Computed values

We ran DFT (PBEsol) on ordered Ge₀.₅Si₂Sn₀.₅C₂ (space group I-4) and found that its single-crystal elastic constant C33 is 280.9 GPa, its single-crystal elastic constant C44 is 158.5 GPa, its Poisson's ratio ν_H in the Hill approximation is 0.199, its estimated Vickers hardness (empirical correlation) is 18.48 GPa, its v_L (polycrystal) is 8.534 km/s and its transverse wave speed c_T in a polycrystalline solid is 5.234 km/s.
When CaAgBi (space group P4/nmm) is calculated with DFT (PBEsol), the single-crystal elastic constant C33 is 79.12 GPa, the single-crystal elastic constant C44 is 16.56 GPa, the Poisson's ratio ν_H in the Hill approximation is 0.312, the v_L (polycrystal) is 3.137 km/s, the transverse wave speed c_T in a polycrystalline solid is 1.639 km/s and the elastic Debye temperature θ_D is 184.4 K. In experiments on CaAgBi (P63mc), the Debye temperature is 185 K (single crystal, calorimetric, low-temperature Cp/T fit with T^3 and T^5 terms).
We ran DFT (r2SCAN) on Pt₂Pb₅ (space group R-3m) (at the lattice parameters of Pt₂Sn₅) and found that its single-crystal elastic constant C33 is 163.7 GPa, its single-crystal elastic constant C44 is 36.75 GPa, its Poisson's ratio ν_H in the Hill approximation is 0.405, its v_L (polycrystal) is 3.371 km/s, its transverse wave speed c_T in a polycrystalline solid is 1.350 km/s and its elastic Debye temperature θ_D is 158.3 K.
We ran DFT (PBEsol) on ZrVCu2Ge4 (space group P4mm) and found that its single-crystal elastic constant C33 is 208.4 GPa, its single-crystal elastic constant C44 is 96.72 GPa, its Poisson's ratio ν_H in the Hill approximation is 0.244, its v_L (polycrystal) is 5.679 km/s, its transverse wave speed c_T in a polycrystalline solid is 3.305 km/s and its elastic Debye temperature θ_D is 443.7 K.
We ran DFT (PBEsol) on TaPt₆Ga (space group P4/mmm) and found that its single-crystal elastic constant C33 is 358.4 GPa, its single-crystal elastic constant C44 is 112.3 GPa, its Poisson's ratio ν_H in the Hill approximation is 0.332, its v_L (polycrystal) is 4.500 km/s, its transverse wave speed c_T in a polycrystalline solid is 2.256 km/s and its elastic Debye temperature θ_D is 304.7 K.
We ran DFT (PBEsol) on PbSnO3 (space group R-3) and found that its single-crystal elastic constant C33 is 18.37 GPa, its single-crystal elastic constant C44 is 17.87 GPa, its Poisson's ratio ν_H in the Hill approximation is 0.253, its v_L (polycrystal) is 3.075 km/s, its transverse wave speed c_T in a polycrystalline solid is 1.770 km/s and its elastic Debye temperature θ_D is 229.9 K.
We ran DFT (PBEsol) on V₄WC₄P (space group R-3m) and found that its single-crystal elastic constant C33 is 449.6 GPa, its single-crystal elastic constant C44 is 98.27 GPa, its Poisson's ratio ν_H in the Hill approximation is 0.317, its v_L (polycrystal) is 7.528 km/s, its transverse wave speed c_T in a polycrystalline solid is 3.895 km/s and its elastic Debye temperature θ_D is 603.2 K.
When Ti2Al2WRu3 (space group P4mm) is calculated with hybrid DFT (HSE06), the single-crystal elastic constant C33 is 343.8 GPa, the single-crystal elastic constant C44 is 109.8 GPa, the Poisson's ratio ν_H in the Hill approximation is 0.285, the v_L (polycrystal) is 6.342 km/s, the transverse wave speed c_T in a polycrystalline solid is 3.479 km/s and the elastic Debye temperature θ_D is 476.6 K.
We ran DFT (r2SCAN) on Ti₂MnRh₂AuGa₂ (space group P-4m2) and found that its single-crystal elastic constant C33 is 227.2 GPa, its single-crystal elastic constant C44 is 102.0 GPa, its Poisson's ratio ν_H in the Hill approximation is 0.350, its v_L (polycrystal) is 5.291 km/s, its transverse wave speed c_T in a polycrystalline solid is 2.540 km/s and its elastic Debye temperature θ_D is 351.3 K.
We ran DFT (r2SCAN) on NbRuCo (space group P6₃/mmc) and found that its single-crystal elastic constant C33 is 448.6 GPa, its single-crystal elastic constant C44 is 76.79 GPa, its Poisson's ratio ν_H in the Hill approximation is 0.319, its v_L (polycrystal) is 6.309 km/s, its transverse wave speed c_T in a polycrystalline solid is 3.255 km/s and its elastic Debye temperature θ_D is 454.3 K.
We ran DFT (r2SCAN) on Ti4CrMoNi2 (space group P4/mmm) and found that its single-crystal elastic constant C33 is 286.7 GPa, its single-crystal elastic constant C44 is 48.22 GPa, its Poisson's ratio ν_H in the Hill approximation is 0.351, its v_L (polycrystal) is 6.066 km/s, its transverse wave speed c_T in a polycrystalline solid is 2.903 km/s and its elastic Debye temperature θ_D is 402.6 K.
We ran DFT (r2SCAN) on Ga₃AlBAs₅ (space group R3m) and found that its single-crystal elastic constant C33 is 181.3 GPa, its single-crystal elastic constant C44 is 46.44 GPa, its Poisson's ratio ν_H in the Hill approximation is 0.237, its estimated Vickers hardness (empirical correlation) is 7.657 GPa, its v_L (polycrystal) is 5.472 km/s and its transverse wave speed c_T in a polycrystalline solid is 3.213 km/s.
When Ti8NiCd3 (space group P4/mmm) is calculated with DFT (PBEsol), the single-crystal elastic constant C33 is 145.0 GPa, the single-crystal elastic constant C44 is 73.55 GPa, the Poisson's ratio ν_H in the Hill approximation is 0.310, the v_L (polycrystal) is 5.204 km/s, the transverse wave speed c_T in a polycrystalline solid is 2.730 km/s and the elastic Debye temperature θ_D is 354.9 K.
We ran DFT (PBEsol) on Ti₃Co₄Ag (space group R-3m) and found that its single-crystal elastic constant C33 is 287.8 GPa, its single-crystal elastic constant C44 is 41.22 GPa, its Poisson's ratio ν_H in the Hill approximation is 0.389, its v_L (polycrystal) is 5.675 km/s, its transverse wave speed c_T in a polycrystalline solid is 2.418 km/s and its elastic Debye temperature θ_D is 349.6 K.
When tin(II) bromide (space group P-3m1) is calculated with vdW-DF-C09, the single-crystal elastic constant C33 is 24.74 GPa, the single-crystal elastic constant C44 is 11.50 GPa and the Poisson's ratio ν_H in the Hill approximation is 0.308.
We ran rVV10 on Ca6SO2F6 (space group P-31m) and found that its single-crystal elastic constant C33 is 125.1 GPa, its single-crystal elastic constant C44 is 52.79 GPa and its Poisson's ratio ν_H in the Hill approximation is 0.285.
We ran hybrid DFT (HSE06) on Mg3Ru2In2 (space group R-3m) and found that its single-crystal elastic constant C33 is 168.0 GPa, its single-crystal elastic constant C44 is 46.29 GPa, its Poisson's ratio ν_H in the Hill approximation is 0.287, its v_L (polycrystal) is 4.809 km/s, its transverse wave speed c_T in a polycrystalline solid is 2.628 km/s and its elastic Debye temperature θ_D is 333.7 K.
We ran GAM on Al3MoRu2 (space group P4/mmm) and found that its single-crystal elastic constant C33 is 269.2 GPa, its single-crystal elastic constant C44 is 152.5 GPa, its Poisson's ratio ν_H in the Hill approximation is 0.266, its v_L (polycrystal) is 6.667 km/s, its transverse wave speed c_T in a polycrystalline solid is 3.766 km/s and its elastic Debye temperature θ_D is 517.6 K.
When Pt₃Se₂ (space group R32) is calculated with DFT (r2SCAN), the single-crystal elastic constant C33 is 219.5 GPa, the single-crystal elastic constant C44 is 11.25 GPa, the Poisson's ratio ν_H in the Hill approximation is 0.413, the v_L (polycrystal) is 3.541 km/s, the transverse wave speed c_T in a polycrystalline solid is 1.361 km/s and the elastic Debye temperature θ_D is 172.7 K.
We ran hybrid DFT (HSE06) on magnesium antimonate (space group P-31m) and found that its single-crystal elastic constant C33 is 149.4 GPa, its single-crystal elastic constant C44 is 53.02 GPa, its Poisson's ratio ν_H in the Hill approximation is 0.273, its v_L (polycrystal) is 6.197 km/s, its transverse wave speed c_T in a polycrystalline solid is 3.464 km/s and its elastic Debye temperature θ_D is 505.8 K.
When KLiZnS2 (space group I-4m2) is calculated with DFT (PBEsol), the single-crystal elastic constant C33 is 54.02 GPa, the single-crystal elastic constant C44 is 9.76 GPa, the Poisson's ratio ν_H in the Hill approximation is 0.270, the v_L (polycrystal) is 4.446 km/s, the transverse wave speed c_T in a polycrystalline solid is 2.497 km/s and the elastic Debye temperature θ_D is 304.9 K.
When FeIr₂Ga₃ (space group P4/mmm) (at the lattice parameters of FeCo₂Ga₃) is calculated with hybrid DFT (HSE06), the single-crystal elastic constant C33 is 570.2 GPa, the single-crystal elastic constant C44 is 165.5 GPa, the Poisson's ratio ν_H in the Hill approximation is 0.307, the v_L (polycrystal) is 6.190 km/s, the transverse wave speed c_T in a polycrystalline solid is 3.265 km/s and the elastic Debye temperature θ_D is 477.0 K.
We ran DFT (PBEsol) on LiYO₂ (space group P4/nmm) and found that its single-crystal elastic constant C33 is 241.5 GPa, its single-crystal elastic constant C44 is 2.28 GPa and its Poisson's ratio ν_H in the Hill approximation is 0.394.
When WAs2 (space group I4/mcm) is calculated with rev-vdW-DF2, the single-crystal elastic constant C33 is 228.8 GPa, the single-crystal elastic constant C44 is 65.32 GPa, the Poisson's ratio ν_H in the Hill approximation is 0.301, the v_L (polycrystal) is 4.829 km/s, the transverse wave speed c_T in a polycrystalline solid is 2.578 km/s and the elastic Debye temperature θ_D is 332.3 K.